Computed values

[r2SCAN] FO4Rb3Se (P-43m): lowest zone-center optical phonon frequency (negative if imaginary) = 27.07 cm⁻¹
[rVV10] GeMgO3 (P2_1/m), (001) in-plane biaxial strain of +3.6%: mean atomic volume = 12.9 Å3/atom [experiment: unstrained GeMgO3 (C2/c): volume 10.88 Å³/atom (293 K, diffraction)]
[PET-OMAD-S (machine-learned potential)] Pd3Sc2Sn2 (R3m): stiffness matrix element C44 = 36.26 GPa, ν_VRH = 0.359, polycrystalline P-wave velocity = 4.385 km s⁻¹, polycrystalline transverse sound velocity = 2.054 km s⁻¹, Debye temperature (elastic) = 259.3 K
[TM] CrF6InSn (P3): magnetic moment = 0.33 μB per atom
[HSE06] F2Mg (Pa-3), pressurized to 4 GPa: computed band-gap energy = 9.70 eV [experiment: F2Mg (P42/mnm) at ambient pressure: band gap 12.2 eV]
[HSE06+BSE] Al7GaN8 (P3m1): BSE refractive index at 589 nm = 2.188
[PBEsol] As2BiCd2SbSn2 (C2): lowest zone-center optical phonon frequency (negative if imaginary) = 29.48 cm⁻¹
[r2SCAN+SOC] AlAs2Ga2InN2 (Pm), (001) in-plane biaxial strain of +1.5%: E_strained − E_unstrained = 5.076 meV/atom, average in-plane stress (σ_xx + σ_yy)/2 (tensile > 0) = 3.103 GPa
[PBEsol] AlNbO4 (F-43m) (remark: without LO-TO splitting): highest optical phonon frequency at Γ = 1024 cm⁻¹
[HSE06] Al8CoFeMn2 (I4/mmm) (remark: doubtful): mean atomic volume = 12.9 Å3/atom
[PBEsol] AsCa2SiZn2 (P-6m2) (remark: without LO-TO splitting): highest optical phonon frequency at Γ = 334 cm⁻¹
[LDA] Li2O (Fm-3m), +4.5% uniaxial strain along [111], other dimensions held: electron effective mass = 0.51 m₀
[SevenNet-0 (machine-learned potential)] CuPtF6 (R-3), +2% uniaxial strain along [0001]: lowest zone-center optical phonon frequency (negative if imaginary) = 94.45 cm⁻¹
[PET-OMAD-S (machine-learned potential)] GaPtSrY (Amm2): lowest zone-center optical phonon frequency (negative if imaginary) = 81.65 cm⁻¹
[r2SCAN] HfNi2Si2 (I4/mmm): unit-cell edge length a = 3.724 Å, lattice parameter c = 9.621 Å, theoretical density = 8.762 g/cm3, mean nearest-neighbour (NN) spacing = 2.371 Å, shortest Hf–neighbor distance in the first coordination shell = 2.873 Å, distance from Hf to its farthest first-shell neighbor = 3.042 Å
[MS2] AuAsSe (Cm), on the lattice of AuAsTe: density of states N(E) averaged over approximately E_F ± 0.2 eV = 0.243 states/eV per atom
[PBEsol] Nb5Fe (Cmmm), on the lattice of V5Fe: density of states N(E) averaged over approximately E_F ± 0.2 eV = 0.586 states/eV per atom
[LDA] L10 FePt (P4/mmm): mean atomic volume = 13.0 Å3/atom [experiment: volume 13.70 Å³/atom (diffraction)]
[revTPSS] FeNi5 (P-6m2): density of states N(E) averaged over approximately E_F ± 0.2 eV = 1.334 states/eV per atom, degree of spin polarisation around E_F = -75.31 %, highest spin magnetic moment among all atomic sites = 2.545 μB
[r2SCAN+D3(BJ)-ATM] BaIn2O4 (I4_1/amd) (remark: without LO-TO splitting): highest optical phonon frequency at Γ = 602 cm⁻¹
[r2SCAN] CdHgS3Zn (Pmm2): lowest zone-center optical phonon frequency (negative if imaginary) = 24.31 cm⁻¹, isotropic average of the lattice thermal conductivity tensor at 300 K = 1.763 W/mK, average lattice thermal conductivity of the isotopically pure crystal at 300 K = 1.792 W/mK
[r2SCAN+D3(BJ)] GeO8SnZn4 (C2/m): computed band-gap energy = 1.09 eV
[LDA] Ti3Sb (Pm-3m): mean atomic volume = 16.9 Å3/atom [experiment: Ti3Sb (Pm-3n): volume 17.76 Å³/atom (diffraction)]
[PBEsol] NbTiGeSi3 (C2), on the lattice of HfTiGeSi3: intrinsic resistivity at 300 K = 14.6 μΩ·cm
[HSE06] Al2AsBP2 (I-4m2), (001) in-plane biaxial strain of -1.6%: computed smallest valence-to-conduction band gap at the same k-point = 1.625 eV
[r2SCAN+D3(BJ)] Ga3Se2Te (Cm), (001) in-plane biaxial strain of +1%: unit-cell edge length a = 16.76 Å, b-axis length = 3.910 Å, lattice parameter c = 12.37 Å, theoretical density = 5.054 g/cm3, mean nearest-neighbour (NN) spacing = 2.474 Å, shortest Te–neighbor distance in the first coordination shell = 2.633 Å
[HSE06] Mg2PbSe4 (I-42m): computed smallest valence-to-conduction band gap at the same k-point = 1.802 eV, direction-averaged hole mass m_h (harmonic mean) = 0.513 m₀, isotropic shear modulus μ (Hill approximation) = 11.79 GPa, Young's modulus E in the Hill approximation = 30.22 GPa, stiffness matrix element C11 = 30.24 GPa, stiffness matrix element C12 = 14.98 GPa
[PBEsol] Ba2CdO6Te (R-3), under biaxial strain of +3.6% in the (0001) plane, other dimensions fixed: lowest zone-center optical phonon frequency (negative if imaginary) = 69.35 cm⁻¹
[PET-OMAD-S (machine-learned potential)] TiTaMoAl (Cmm2): highest phonon frequency at q = 0 for the cell used in the calculation = 322.6 cm⁻¹
[LAK] As3MoTaW (R3), cell parameters taken from TaWMoP3: density of states N(E) averaged over approximately E_F ± 0.2 eV = 0.485 states/eV per atom
[PBEsol] HfNiSi3Ti (Amm2) (remark: without LO-TO splitting): highest optical phonon frequency at Γ = 407 cm⁻¹
[PBEsol] Ag4BrCl3 (I-42m), +1.5% [001] uniaxial strain (remark: without LO-TO splitting): highest optical phonon frequency at Γ = 203 cm⁻¹